Simulation summary

With DFT-PBE, we obtain for cubic aluminum antimonide(110) (film 13.2 angstroms in thickness) a surface formation energy of 0.6 J/m². Calculations on Sn4Se5S3 in P1 with DFT-PBEsol yield a ΔE_f of -0.3 eV/atom. Calculations on V_N (q = 0) (site 6 of 6) in GaAl3B2N6 in Cm, monoclinic (cell size N_atoms = 36) with DFT-PBE yield a net μ_spin per cell of 1 μB and a maximum site-projected spin moment of 0.086 μB. Calculations on WMoSi4 in Cmme, orthorhombic with PET-MAD-S 1.6 (machine-learned potential) yield an arithmetic mean of the Voigt and Reuss shear moduli of 176.4 GPa and a Young's modulus (Voigt–Reuss–Hill average) of 407.1 GPa. Calculations on W_Cr in TiCrC2 in R-3m, rhombohedral (substitution level 1/7) with DFT-PBEsol yield a substitution energy E_sub of -0.3 eV. Calculations on Sr2TeSe in P4/mmm, tetragonal with PET-OMAD-S (machine-learned potential) yield a θ_D from the mean sound velocity of 224.8 K. With DFT (LDA), we obtain for Ni2In3 in P-3m1, trigonal a ΔE_f of -0.2 eV/atom. Experimentally, Ni2In3 (P-3m1) has a formation enthalpy of -103.6 kJ/mol, or -0.2147 eV/atom (298.15 K, experimental value quoted from Schmid). Calculations on rhombohedral bismuth(0001) (film 7.8 angstroms in thickness) with revPBE (remark: doubtful: it includes the strain energy of another functional's geometry) yield a surface formation energy of 0.0 J/m². When Bi (phase not stated) is measured, the mean surface energy is 0.521 J/m² (512 K, in vacuum or argon). Calculations on YNb2V4Sn6 in C222, orthorhombic with DFT (LDA) yield a calculated energy band gap of 0.0 eV. Calculations on alpha-cobalt(0001) (film 14.1 angstroms in thickness) with PW91 yield a magnetic moment per atom of 1.6 μB/atom. With LDA+SOC, we obtain for an isolated sheet of PtSSe (remark: doubtful) an electron affinity of 4.4 eV. Calculations on the (110) surface of C in Fd-3m (3.8 Å film, hydrogen-capped) with DFT-PBE yield a surface energy γ relative to the bulk crystal and gas-phase H2 of -0.802 J/m².